DFT results

Q: What does GGA-PBEsol give for SrSb2O6 [P-31m, trigonal] (on the lattice of CaSb2O6)?
A: The frequency of the lowest Γ-point optical mode (negative values denote imaginary frequencies) is 124.6 1/cm, the ⟨ε_∞⟩ is 3.563, the zero-frequency electronic refractive index (directional average) is 1.887 and the birefringence (n_e − n_o) is -0.170.

Task: estimate the r²SCAN result for W7Mo [P-4m2, tetragonal] (-3% uniaxial strain along [110]).
Answer: electronic density of states near the Fermi level (within about 0.2 eV) 0.312 states/eV per atom, energy difference ΔE with respect to the unstrained lattice 15.07 meV atom⁻¹ and axial stress under uniaxial loading (tensile positive) -9.985 GPa

Q: What does r2SCAN+rVV10 give for W3PtS2Se6 [P3m1]?
A: The electronic density of states near the Fermi level (within about 0.4 eV) is 0.218 states/eV per atom.

Task: estimate the BLYP result for NbSn3S8 [R-3m, rhombohedral] (remark: doubtful).
Answer: electronic density of states near the Fermi level (within about 0.4 eV) 0.352 states/eV per atom

Q: What does GGA-PBEsol give for HfOS [P2_13, cubic]?
A: The ν_H is 0.323, the polycrystalline longitudinal sound velocity is 5.297 km s⁻¹, the polycrystalline transverse sound velocity is 2.706 km s⁻¹ and the Debye temperature from elastic constants is 367.1 K.

Q: What does rigid-ion Morse (force field) give for Mg2TiSiO6 [R3, rhombohedral] (+1% uniaxial strain along [0001])?
A: The volume is 10 Å3/atom.

Q: What does HSE03 give for hexagonal GeSb4Te7 (+1.2% biaxial strain in the (0001) plane)?
A: The calculated minimum direct energy gap is 0.347 eV.

Q: What does GGA-PBE give for Ga3AlPSb3 [P3m1, trigonal]?
A: The electronic density of states near the Fermi level (within about 0.2 eV) is 0.059 states/eV per atom.

Task: estimate the SevenNet-0+D3(BJ) (machine-learned potential) result for HfTiN2Cl2 [Pmm2, orthorhombic] (remark: without LO-TO splitting).
Answer: highest optical phonon frequency at Γ 605 1/cm

Q: What does GGA-PBE give for Ba2HfZrO6 [P4/mmm] (+3% uniaxial strain along [100])?
A: The lattice parameter c is 4.196 angstrom, the mass per unit volume is 6.972 g/cm³, the average nearest-neighbour interatomic distance is 2.279 angstrom, the minimum distance from O to its nearest neighbors is 2.098 angstrom, the longest O–X distance (X = first-shell neighbor) is 2.144 angstrom and the mean lateral strain ε_lat is -0.692 %.

When Cu (Fm-3m) is measured, the volume is 11.81 Å³/atom (diffraction).
Q: What does vdW-DF-cx give for fcc Cu?
A: The volume is 11 Å3/atom.

Task: estimate the r²SCAN result for TaMnB4 [R3m, rhombohedral] (+2% biaxial strain in the (0001) plane).
Answer: electronic density of states near the Fermi level (within about 0.2 eV) 0.243 states/eV per atom, degree of spin polarisation around E_F 44.93 % and maximum atom-resolved spin moment 2.292 μB